{"formula": "InP", "xc": "DFT-PBEsol", "bulk elastic modulus [GPa]": 67, "measured": "bulk modulus 72.9 GPa"}
{"formula": "Mg3In2", "sg": "No. 166", "xc": "PET-OMAD-S (machine-learned potential)", "elastic stiffness coefficient c11 [GPa]": 52.54, "elastic stiffness coefficient c12 [GPa]": 34.11, "elastic stiffness coefficient c13 [GPa]": 28.04, "elastic stiffness coefficient c33 [GPa]": 63.61, "elastic stiffness coefficient c44 [GPa]": -0.15}
{"formula": "cubic perovskite KMgH3", "case": "-1.5% axial strain in the [111] direction", "xc": "PET-MAD-S 1.6 (machine-learned potential)", "energy relative to the unstrained structure [meV per atom]": 0.915, "uniaxial stress (tension positive) [GPa]": -1.570}
{"formula": "Li2AuGe", "sg": "F-43m", "xc": "MS2", "remark": "doubtful: it includes the strain energy of another functional's geometry", "ΔE_f [eV per atom]": -0.50}
{"formula": "rock-salt AgBr", "case": "at 8 GPa", "xc": "DFT-PBEsol", "volume [Å³ per atom]": 20.4, "measured": "AgBr (Fm-3m) at ambient pressure: volume 24.04 Å³/atom (diffraction)"}
{"formula": "magnesite (MgCO3)", "sg": "No. 167", "xc": "PET-OMAD-S (machine-learned potential)", "volume [Å³ per atom]": 9.3, "measured": "volume 9.32 Å³/atom (diffraction)"}
{"formula": "ZrPtGe", "sg": "F-43m", "xc": "DFT (LDA)", "bulk elastic modulus [GPa]": 167}
{"formula": "AlB2-type VB2", "sg": "No. 191", "case": "at 10 GPa", "xc": "DFT-r2SCAN", "300 K lattice-scattering resistivity in the basal plane [uOhm cm]": 7.929, "c-axis resistivity due to electron-phonon scattering at 300 K [uOhm cm]": 5.610, "λ_e-ph": 0.303, "300 K electron mean free path [nm]": 10.78, "measured": "VB2 (AlB2 type, P6/mmm) at ambient pressure: resistivity 23 μΩ cm; VB2 (P6/mmm) at ambient pressure: resistivity 13 μΩ cm"}
{"formula": "GaBP2", "sg": "No. 156", "xc": "DFT-r2SCAN", "ΔE_f [eV per atom]": -0.19}
{"formula": "KNaTe", "sg": "P4/nmm", "xc": "r2SCAN+D3(BJ)", "lowest Γ-point phonon frequency excluding acoustic modes (imaginary reported as negative) [cm^-1]": 61.41}
{"formula": "YRh3Ga", "sg": "Pm-3m", "xc": "DFT-PBEsol", "remark": "without LO-TO splitting", "ω_max(Γ) [cm^-1]": 415}
{"formula": "BAlP2", "sg": "No. 115", "xc": "DFT (LDA)", "direction-averaged hole mass m_h (harmonic mean) [m_0]": 0.316}
{"formula": "InAl3N2As2", "sg": "P-4m2", "xc": "PET-OMAD-S (machine-learned potential)", "elastic stiffness coefficient c44 [GPa]": 41.46, "Voigt-Reuss-Hill Poisson ratio ν_VRH": 0.339, "Vickers hardness H_V from an empirical formula [GPa]": 5.902, "longitudinal acoustic velocity (polycrystalline average) [km s⁻¹]": 5.842, "speed of sound (shear waves, polycrystal) [km s⁻¹]": 2.883, "Θ_D (elastic) [K]": 378.6}
{"formula": "antifluorite Na2S", "sg": "No. 225", "case": "biaxial ε_∥ = +1%, (001) plane", "xc": "GW (G0W0 from PBE)", "calculated energy gap [eV]": 4.14}
{"formula": "fluorite CaF2", "xc": "PET-OMat-S (machine-learned potential)", "direction-averaged lattice contribution to the thermal conductivity at 300 K [W/(m·K)]": 6.915, "lattice thermal conductivity (κ_xx + κ_yy + κ_zz)/3 at 300 K with one isotope per element [W/(m·K)]": 6.940, "measured": "thermal conductivity 9.5 W/(m K) (fluorite, 298 K, natural)"}
{"formula": "ZrSiC2", "sg": "No. 156", "case": "+2.4% axial strain in the [11-20] direction", "xc": "DFT-PBEsol", "remark": "doubtful", "CBM effective mass [m_0]": 0.21}
{"formula": "SrWS4", "sg": "No. 88", "xc": "PET-OMAD-S (machine-learned potential)", "bulk elastic modulus [GPa]": 37}
{"formula": "zinc-blende CdTe", "sg": "F-43m", "case": "at 8 GPa", "xc": "DFT-PBEsol", "lattice parameter a [Å]": 6.182, "crystallographic density D_x [g/cm3]": 6.748, "mean NN distance [Å]": 2.677, "shortest Cd–X distance (X in the first shell) [Å]": 2.677, "maximum distance from Cd to its first-shell neighbors [Å]": 2.677, "relative volume variation [%]": -12.77, "measured": "CdTe (F-43m) at ambient pressure: a = 6.477 Å, density 5.85 g/cm³ (300 K)"}
{"formula": "Nb2Si", "sg": "P-3m1", "xc": "DFT-PBEsol", "bulk elastic modulus [GPa]": 162}
{"formula": "GaBNP", "sg": "No. 156", "case": "biaxial ε_∥ = +1.5%, (0001) plane", "xc": "revPBE", "direction-averaged hole mass m_h (harmonic mean) [m_0]": 0.391}
{"formula": "ScMg", "sg": "No. 221", "case": "same cell size and shape as ScAg", "xc": "DFT (LDA)", "N(E) within ~0.2 eV of E_F [states/eV per atom]": 1.159, "⟨v_F⟩ [10⁵ m/s]": 2.890, "polycrystalline shear modulus in the Voigt-Reuss-Hill approximation [GPa]": 31.70, "E_VRH [GPa]": 85.16, "elastic stiffness coefficient c11 [GPa]": 103.3, "elastic stiffness coefficient c12 [GPa]": 84.36}
{"formula": "Hf3TiC4", "sg": "No. 221", "xc": "DFT-PBEsol", "volume [Å³ per atom]": 11.7}
{"formula": "Cd2SnSSe2", "sg": "I4mm", "xc": "DFT-PBEsol", "remark": "doubtful", "N(E) within ~0.2 eV of E_F [states/eV per atom]": 0.180}
{"formula": "Ir", "case": "at 5 GPa", "xc": "MEAM (force field)", "volume [Å³ per atom]": 14.0, "measured": "Ir (Fm-3m) at ambient pressure: volume 14.15 Å³/atom (diffraction)"}